Computed values

When hexagonal MgMn6Sn6 [P6/mmm] (nonmagnetic calculation) is calculated with PBE, the cell volume per atom is 16.7 Å^3/atom.
When cubic cupric telluride [F-43m] is calculated with SevenNet-l3i5 (machine-learned potential), the cell volume per atom is 25.1 Å^3/atom. Measurements on CuTe (Pmmn) find a volume of 22.45 Å³/atom (diffraction).
When orthorhombic CFe2SiTb [Cmcm] is calculated with PBE, the cell volume per atom is 13.3 Å^3/atom.
We ran PBEsol on trigonal MgPb2Se2Te [P-3m1] and found that its cell volume per atom is 27.3 Å^3/atom.
When cubic strontium hafnium oxide (at 5 GPa) is calculated with r2SCAN+SOC, the cell volume per atom is 13.6 Å^3/atom.
We ran PBE on hexagonal N6Nb5Ta [P-6m2] (at 5 GPa) and found that its cell volume per atom is 10.6 Å^3/atom.
When antifluorite dilithium oxide (-2% biaxial strain parallel to (111)) is calculated with PBE, the cell volume per atom is 8.3 Å^3/atom. In the lab, unstrained Li2O (Fm-3m) shows a volume of 8.18 Å³/atom (diffraction).
When rocksalt indium mononitride is calculated with AM05, the cell volume per atom is 12.9 Å^3/atom. In experiments on InN (P63mc), the volume is 15.39 Å³/atom (diffraction).
When rhombohedral Pb4S3Se [R-3m] (at 3 GPa) is calculated with PBE, the cell volume per atom is 26.4 Å^3/atom.
When trigonal Ga4Se3Te [P3m1] (uniaxial strain ε = -0.5% along [0001]) is calculated with PBE+D3(BJ), the cell volume per atom is 25.6 Å^3/atom.
When cubic hafnium(IV) sulfide [Fd-3m] is calculated with PET-MAD-S 1.6+D3(BJ) (machine-learned potential), the cell volume per atom is 22.6 Å^3/atom.
When α-aluminium trifluoride is calculated with r2SCAN, the cell volume per atom is 10.7 Å^3/atom. Experiment gives it a volume of 10.92 Å³/atom (diffraction).
When tetragonal Al2AsCTl [P4mm] is calculated with LDA, the cell volume per atom is 19.5 Å^3/atom.
When tetragonal CdHfNa2O4 [I-4m2] (at 3 GPa) is calculated with PET-OMat-S (machine-learned potential), the cell volume per atom is 12.5 Å^3/atom.
We ran MACE-MPA-0 (machine-learned potential) on monoclinic AlGaO3 [Cm] and found that its cell volume per atom is 10.3 Å^3/atom.
We ran PET-OMat-S+D3(BJ) (machine-learned potential) on orthorhombic LiNa5S6 [Amm2] (at 0.5 GPa) and found that its cell volume per atom is 20.1 Å^3/atom.
We ran SevenNet-l3i5 (machine-learned potential) on wurtzite magnesium monoxide [P63mc] and found that its cell volume per atom is 12.2 Å^3/atom. Measurements on MgO (Fm-3m) find a volume of 9.34 Å³/atom (300 K, diffraction).
We ran r2SCAN on tetragonal As2CuNiSr [I-4m2] and found that its cell volume per atom is 18.5 Å^3/atom.
We ran LDA on rhombohedral indium gallium zinc oxide [R3m] (uniaxial strain ε = -1.5% along [0001]) and found that its cell volume per atom is 11.2 Å^3/atom.
We ran PBEsol on orthorhombic CuInLiS3 [Imm2] (at 3 GPa) and found that its cell volume per atom is 17.7 Å^3/atom.
When hexagonal N4Nb2TaZr [P-6m2] (uniaxial strain ε = +3% along [0001]) is calculated with rev-vdW-DF2, the cell volume per atom is 11.2 Å^3/atom.
When Cr2AlBi [P21] (+2% biaxial strain in the (001) plane) is calculated with LDA, the cell volume per atom is 15.7 Å^3/atom.
We ran LDA on trigonal Al3As5PSb3 [P3m1] and found that its cell volume per atom is 26.3 Å^3/atom.
When Cu [I4/mmm] is calculated with LDA, the cell volume per atom is 11.0 Å^3/atom. When Cu (Fm-3m) is measured, the volume is 11.49 Å³/atom (180 K, diffraction).
We ran Tersoff (force field) on orthorhombic GeSi7 [Amm2] and found that its cell volume per atom is 20.3 Å^3/atom.
When trigonal Cd3Se2Te [P3m1] (33% unlike-species pairs, P3m1 ordering) is calculated with r2SCAN, the cell volume per atom is 31.0 Å^3/atom.
We ran PET-OMAD-S (machine-learned potential) on orthorhombic NbSe8TaW2 [Cmmm] and found that its cell volume per atom is 21.8 Å^3/atom.
When SiO2 [I-4m2] (+1.5% biaxial strain in the (100) plane) is calculated with PBEsol, the cell volume per atom is 21.5 Å^3/atom. Measurements on unstrained SiO2 (P3221) find a volume of 12.57 Å³/atom (diffraction).
We ran PBE on cubic Fe5W3 [Im-3m] and found that its cell volume per atom is 13.1 Å^3/atom.
We ran MACE-MPA-0 (machine-learned potential) on CsKNiF6 [F-43m] and found that its cell volume per atom is 18.8 Å^3/atom.
When layered perovskite KLaO4Ti is calculated with PBEsol, the cell volume per atom is 14.0 Å^3/atom. As measured, it has a volume of 14.20 Å³/atom (298 K, diffraction).
We ran rigid-ion Morse (force field) on tetragonal Ba2O6SnZr [P4/mmm] (at 3 GPa) and found that its cell volume per atom is 14.2 Å^3/atom.